| crystal | space group | system | measured | method | remark | result |
|---|---|---|---|---|---|---|
| IrSi3 | P63mc | - | volume 13.57 Å³/atom (diffraction) | r2SCANh | - | average volume per atom 15.4 A^3/atom |
| delta-diyttrium trisulfide | P21/m, #11 | - | volume 23.57 Å³/atom (293 K, diffraction) | RPBE | - | average volume per atom 24.8 A^3/atom |
| Fe2BP3O12 | P63/m, #176 | - | volume 11.52 Å³/atom (293 K, diffraction) | LAK | - | average volume per atom 11.6 A^3/atom |
| LiGaO2 | Pna21 | - | volume 10.75 Å³/atom (diffraction) | rev-vdW-DF2 | - | average volume per atom 10.9 A^3/atom |
| γ-copper monoiodide | F-43m, #216 | - | formation enthalpy -67.8 kJ/mol (298.15 K) | AM05 | - | enthalpy of formation -0.09 eV per atom |
| CdI2-type germanium(II) iodide | - | - | formation enthalpy -0.2689 eV/atom (powder, 298 K, solution calorimetry) | r2SCAN+D3 | - | enthalpy of formation -0.30 eV per atom |
| platinum | - | - | C44 76.5 GPa (single crystal, 300 K) | revPBE | - | elastic stiffness constant C33 290 GPa; elastic stiffness constant C44 53.9 GPa; elastic stiffness constant C66 53.9 GPa |
| β-MnS | F-43m | - | MnS (rock salt, Fm-3m): highest zone-centre phonon 185 cm⁻¹ (infrared reflectance) | optB86b-vdW | without LO-TO splitting | highest Γ-point phonon frequency 296 cm-1 |
| Ba3Dy2P4S16 | Pbcn, #60 | - | - | HSEsol | - | enthalpy of formation -1.36 eV per atom |
| iridarsenite (iridium diarsenide) | - | on the r2SCAN structure | optical gap 1.0 eV (300 K, direct, approximate) | B3LYP | - | calculated band-gap energy 1.67 eV |
| LiSn2As2 | R-3m, #166 | - | - | LDA | - | lattice constant a 3.953 Å; lattice parameter c 24.440 Å |
| Li3N | P6/mmm | - | formation enthalpy -39.42 kcal/mol (298.15 K, weighted mean of two determinations, solution calorimetry) | rVV10 | - | enthalpy of formation -0.49 eV per atom |
| L21 Fe2MnSi | - | - | a = 5.663 Å (L21, 298 K) | RPBE | - | lattice constant a 5.633 Å |
| perovskite potassium trifluorocuprate(II) | I4/mcm, #140 | - | - | r2SCAN+U | the highest of several in any direction; with HSE06's ε∞ | ω_LO(q → 0) 558 cm-1 |
| red bronze KMo3O9 | - | - | - | PBE0 | - | calculated E_g^dir 1.75 eV |
| ZrIrSn | P-62c, #190 | - | a = 7.321, c = 7.322 Å (single crystal, single-crystal X-ray diffraction) | r2SCAN+D3 | - | lattice constant a 7.316 Å; lattice parameter c 7.358 Å |
| ulexite (NaCaB5O6(OH)6·5H2O) | - | - | volume 8.61 Å³/atom (diffraction) | r2SCAN | - | average volume per atom 8.4 A^3/atom |
| Li2MoO4 | R-3 | - | a = 14.338, c = 9.588 Å | optB86b-vdW | - | lattice constant a 14.367 Å; lattice parameter c 9.593 Å |
| portlandite (calcium dihydroxide) | - | - | bulk modulus 31.6 GPa (single crystal, Brillouin scattering) | rVV10 | - | B_0 42 GPa |
| half-Heusler LiCdP | F-43m | - | - | BEEF-vdW | - | enthalpy of formation -0.47 eV per atom |
| matlockite-type strontium chloride fluoride | - | - | C11 93.8 GPa (ultrasonic and Brillouin scattering), C12 29.6 GPa (ultrasonic and Brillouin scattering) | r2SCAN | - | modulus of elasticity in shear (isotropic) 27.6 GPa; E_iso 70.8 GPa; ν_iso 0.283; elastic stiffness constant C11 94.6 GPa; elastic stiffness constant C12 28.7 GPa; elastic stiffness constant C13 41.9 GPa |
| barium manganese arsenide | I4/mmm, #139 | - | ordered moment 3.9 μB (ThCr2Si2 type, for Mn) | rev-vdW-DF2 | - | Mn spin magnetic moment m_s 3.26 μB |
| rhombohedral chromic bromide | - | - | highest zone-centre phonon 278 cm⁻¹ (rhombohedral BiI3 type, single crystal, Raman spectroscopy) | r2SCAN+U+rVV10 | without LO-TO splitting | highest Γ-point phonon frequency 306 cm-1 |
| muriate of potash | - | - | longitudinal speed of sound 4.09 km/s, transverse speed of sound 2.19 km/s (300 K, isotropic average from single-crystal constants), Debye temperature 227 K (from elastic constants at ordinary temperatures) | LAK | - | P-wave velocity 4.41 km s⁻¹; shear wave velocity 2.42 km s⁻¹; Debye temperature (Θ_D) 246 K |
| lanthanum rhodium oxide | Pnma, #62 | on the r2SCAN structure | band gap 1.35 eV | G0W0@HSE06 | - | calculated E_g^dir 2.46 eV |
| antifluorite Mg2Ge | Fm-3m | - | bulk modulus 54.6 GPa (Voigt average from measured stiffnesses) | LDA | - | B_0 56 GPa |
| dipotassium peroxide | Cmce, #64 | - | formation enthalpy -494.1 kJ/mol (298.15 K) | LDA | - | enthalpy of formation -1.34 eV per atom |
| NbPt3 | P21/m, #11 | - | volume 15.35 Å³/atom (diffraction) | revTPSS | - | average volume per atom 15.4 A^3/atom |
| rhombohedral Bi | R-3m | - | bulk modulus 30.973 GPa (298 K, isothermal) | rev-vdW-DF2, Reuss's bound, as under hydrostatic pressure | - | B_0 32 GPa |
| rock-salt ytterbium(II) sulfide | Fm-3m, #225 | - | formation enthalpy -97.9 kcal/mol (298 K) | r2SCAN+D4 | - | enthalpy of formation -2.50 eV per atom |
| layered lithium cobalt dioxide | R-3m, #166 | - | a = 2.82, c = 14.06 Å (layered) | r2SCAN | - | lattice constant a 2.810 Å |
| Ta4AlC3 | P63/mmc | - | - | r2SCAN-L | - | enthalpy of formation -0.52 eV per atom |